Simulation summary

When SrLu2SnO6 (P21) is calculated with r2SCAN meta-GGA, the E_form is -3.12 eV/atom.
When SnWO4 (P213) is calculated with r2SCANh, the calculated E_gap is 4.68 eV. In the lab, it shows an optical gap of 2.91 eV (β, powder, microcubes).
When Hf2N2Se (P-3m1) is calculated with DFT (PBE), the volumetric mass density is 10.13 g/cm^3 and the cohesive energy of the solid is 6.80 eV/atom.
When AgMnF3 (R-3c) is calculated with r2SCAN+U, the highest magnetic moment on any atom is 4.25 Bohr magnetons, the magnetic polarization J is 0.00 T and the energy by which FM order is favored over the best competing order is -25 meV per magnetic atom.
When Na2FeGaO4 (R-3m) is calculated with r2SCAN+U, the E_form is -1.96 eV/atom.
When LiNbO3-type MgTiO3 (R3c) is calculated with DFT (PBE), the E_form is -2.93 eV/atom. Experiment gives MgTiO3 (R-3) a formation enthalpy of -1570 kJ/mol, or -3.26 eV/atom (298 K, Kubaschewski's thermochemical tables).
When Si2P2Se (Cc) is calculated with r2SCAN meta-GGA, the E_form is -0.25 eV/atom.
We ran r2SCAN meta-GGA on Mn3Fe2Ga (I41md) and found that its volume is 13.4 Å^3/atom.
We ran HSE06 hybrid DFT on Tl2AgSbSe4 (I-42m) and found that its calculated smallest direct band-gap energy Eg,dir is 1.07 eV.
We ran HSE06 hybrid DFT on Li3TaO4 (I-42m) and found that its calculated E_gap is 6.97 eV. In experiments on Li3TaO4 (alloy, Fm-3m), the band gap is 4.65 eV.
We ran HSE06 under pressure (with r2SCAN's cells and pressures) on Na4SrP2 (R-3m) and found that its HSE06 minimum direct gap deformation potential dE_g^dir/d ln V is -3.66 eV.
We ran r2SCAN meta-GGA on Ni3GaC (Pm-3m) and found that its centroid of the occupied nickel d states is -2.41 eV.
When U2N2Te (I4/mmm) is calculated with DFT (PBE), the volume is 19.1 Å^3/atom. Measurements on it find a volume of 19.73 Å³/atom (diffraction).
When KCoO2 (I-42d) is calculated with r2SCAN+rVV10, the net magnetic moment μ is 0.00 Bohr magnetons per atom.
When La2C6Sb (P-3m1) is calculated with r2SCAN+rVV10, the volumetric mass density is 5.49 g/cm^3, the cohesive energy of the solid is 6.84 eV/atom and the DOS(EF) is 0.27 per eV per atom.
We ran DFT (PBE) on NaB3O5 (Cc) and found that its volumetric mass density is 2.35 g/cm^3 and its cohesive energy of the solid is 6.30 eV/atom. In experiments on (Na2O)0.25(B2O3)0.75 (alloy, amorphous), the density is 2.266 g/cm³ (annealed glass, batch composition, Archimedes in kerosene).
We ran DFT (PBE) on CrNiAs (P4/nmm) and found that its E_form is -0.19 eV/atom.
When Hf2CoGa8 (P4/mmm) is calculated with r2SCAN meta-GGA, the volumetric mass density is 9.15 g/cm^3, the cohesive energy of the solid is 4.01 eV/atom and the DOS(EF) is 0.36 per eV per atom.
We ran r2SCAN meta-GGA on TaON (I41md) and found that its calculated smallest direct band-gap energy Eg,dir is 2.34 eV. Experiment gives TaON (C2/m) a smallest direct gap of 2.59 eV (powder, optical).
We ran r2SCAN meta-GGA on double perovskite La2CoRuO6 and found that its volume is 12.4 Å^3/atom.
We ran HSE06 hybrid DFT on La2MgBe2O6 (R-3m) and found that its calculated smallest direct band-gap energy Eg,dir is 4.82 eV.
When TlOH (P3m1) is calculated with rev-vdW-DF2, the E_form is -0.80 eV/atom. When TlOH (phase not stated) is measured, the formation enthalpy is -56.9 kcal/mol, or -0.822 eV/atom (298 K).
When SrPbLu2O6 (R3) is calculated with r2SCAN meta-GGA, the E_form is -2.83 eV/atom.
When K4HgBi2 (R-3m) is calculated with DFT (PBE), the E_form is -0.40 eV/atom.
We ran r2SCAN meta-GGA on YRu (Pm-3m) and found that its modulus of rigidity (G) is 49 GPa and its Young's modulus E is 130 GPa.
When MgSiSe3 (C2/m) is calculated with r2SCAN+rVV10, the E_form is -0.85 eV/atom.
When MnI2 (P63mc) is calculated with r2SCAN+U, the maximum altermagnetic spin splitting is 0.19 eV and the altermagnetic (AM) stabilisation energy ΔE = min(E_non-AM) − min(EAM) is 0.3 meV per magnetic atom.
We ran HSE06+D3 on tetragonal BiOI (P4/nmm) and found that its net magnetic moment μ is 0.00 Bohr magnetons per atom.
When Ta2RePd (P4/mmm) is calculated with DFT (PBE), the volume is 16.7 Å^3/atom.
We ran r2SCAN meta-GGA on Mn3Zn2 (Cmcm) and found that its net magnetic moment μ is 0.00 Bohr magnetons per atom.
When NaCuBe2As2 (P-3m1) is calculated with HSEsol, the E_form is -0.27 eV/atom.
When Rb2MnS2 (Ibam) is calculated with r2SCAN meta-GGA, the E_form is -1.33 eV/atom.